r2SCAN predicts that the (010) orthorhombic Nb₂Ra₅O₁₀ surface [Cmc2₁] has a surface energy of 0.69 J/m2.

r²SCAN+rVV10 gives the (221) surface of La2H3O [Pn-3m] a surface energy of 0.84 J/m2.

r²SCAN+rVV10 predicts that tetragonal Sr₂Ba₂As₂O [I4/mmm] has a net spin moment of 0.00 μB/atom.

r2SCAN gives monoclinic Ga₄Fe₃ [C2/m] (species: O2) an energy release (−ΔE) on reactive uptake of O₂ of 6.89 eV per molecule and a first-step O₂ uptake by mass of 10.8 %.

r2SCAN predicts that orthorhombic NbSmB₄ [Cmmm] (spin-orbit: if heavy) has an e-ph-limited resistivity at room temperature, minimised over current direction of 23.83 μΩ·cm, a ρ_max/ρ_min over crystal directions of 1.48, an electrical resistivity due to phonon scattering at 77 K in the Ziman approximation, using r2SCAN with any correction for spin-orbit interaction of 2.37 μΩ·cm, a r2SCAN phonon-limited temperature coefficient of resistivity α at room temperature with any correction for spin-orbit coupling of 0.468 % per K, a τ_Drude (300 K, r2SCAN, SOC-corrected where applicable) of 26.3 fs and a plasma frequency (r2SCAN, with any SOC correction) of 2.51 eV.

r2SCAN gives trigonal Mn₃NaS₆ [P-3m1] a net spin moment of 1.00 μB/atom.

r2SCAN predicts that tetragonal Ga₂Mn₆C [P4/mmm] has an absolute ratio of negative- to positive-Grüneisen mode contributions to thermal expansion at room temperature, calculated with r²SCAN of 0.00 % and a direction-averaged CLTE at room temperature (full QHA with r2SCAN) of 12.2 ×10⁻⁶ K⁻¹.

r²SCAN+U gives the (011) orthorhombic V₄YGd₃O₁₆ surface [C222] a surface energy of 0.62 J/m2.

r2SCAN predicts that rhombohedral Cu₁₇Y₂ [R-3m] has a theoretical density of 8.20 g/cc, an energy of cohesion of 4.03 eV per atom and a DOS(E_F) of 0.441 per eV per atom.

r²SCAN+U with the gap of HSE06, with independent particles predicts that trirutile nickel antimonate has an imaginary part of the film's refractive index at 248 nm of 0.33 and a film refractive index at 248 nm of 2.33.

r2SCAN predicts that the (310) surface of A15 V3As [Pm-3n] has a surface energy of 2.51 J/m2.

AMSET (on r²SCAN's bands) predicts that MgHfO3 [R-3] (wavelength: 213, thickness: 1200, diameter: 40, bias: 3, gap: HSE06, bands: semilocal, hole mobility: 2) (remark: with an input set by hand) has an electron mobility (μ_e) in the PD of 9.3 cm²/Vs.

r2SCAN gives the (123) orthorhombic Ni₅Sc₆ surface [Immm] (treated as non-magnetic) a vacuum work function of 3.52 eV.

r²SCAN0 gives monoclinic HfB₂O₅ [P2₁/c] an enthalpy of formation of -3.12 eV per atom.

PBEsol gives tetragonal Pr₂SbO₂ [I4/mmm] (remark: 4f moments left out) a net spin moment of 0.00 μB/atom.

r2SCAN gives the (40-1) surface of Pd8Ge2Si [C2/m] a surface energy of 1.39 J/m2.

G₀W₀@r²SCAN predicts that monoclinic In₂Ba₂Sb₃ [C2/m] has a G0W0 quasiparticle lifetime of electrons 2 eV above the Fermi level of 8.7 fs, an inelastic mean free path of electrons at 2 eV from one-shot GW of 2.4 nm, an inelastic mean free path of electrons at 5 eV from one-shot GW of 0.8 nm, a hot-hole lifetime at 2 eV (G0W0) of 6.1 fs and a hole IMFP at 2 eV (G0W0) of 1.4 nm.

r2SCAN gives MgBeTe2 [I-42d] a theoretical density of 4.31 g/cc, a decomposition energy ΔE_d (compound minus competing phases) of 38 meV/atom and an energy of cohesion of 3.24 eV per atom.

r²SCAN+rVV10 predicts that Sr3Zn2Bi4 [C2/m] has a theoretical density of 7.26 g/cc, a decomposition energy ΔE_d (compound minus competing phases) of 25 meV/atom, an energy of cohesion of 2.86 eV per atom and a DOS(E_F) of 0.17 per eV per atom.

r²SCANh gives m-hafnium oxide a calculated smallest direct band-gap energy E_g,dir of 5.57 eV, a calculated E_g^SOC of 5.49 eV, a theoretical density of 10.14 g/cc and a decomposition energy ΔE_d (compound minus competing phases) of -395 meV/atom. Experiment gives it a smallest direct gap of 5.61 eV (monoclinic, powder, 300 K, diffuse reflectance), a band gap of 5.9 eV and a density of 10.108 g/cm³ (monoclinic, baddeleyite type, 298 K, X-ray density).

r2SCAN gives the (110) orthorhombic CuPd₅Mn₂ surface [Cmmm] a surface energy of 1.73 J/m2.

r2SCAN gives Sc5Se4 [I4/m] a signed spin polarisation of the current (majority +, minority −) of 0.00 %, a min. plasma freq. over all directions of 1.66 eV, a maximum directional plasma frequency ω_p,max of 2.39 eV, a ρλ product of 33.2 10⁻¹⁶ Ω m², a ρλ figure of merit along the optimum axis of 20.1 10⁻¹⁶ Ω m² and a (ρλ)_max (worst axis) of 49.5 10⁻¹⁶ Ω m².

r²SCAN+rVV10 gives trigonal MoTeSe [P-3m1] a theoretical density of 7.25 g/cc, a decomposition energy ΔE_d (compound minus competing phases) of 29 meV/atom and an energy of cohesion of 4.24 eV per atom.

r2SCAN gives AgGaTe2 [I-42d] (gap: HSE06, wavelength: 440, thickness: 500) a calculated E_P at the smallest direct gap of 3.29 eV.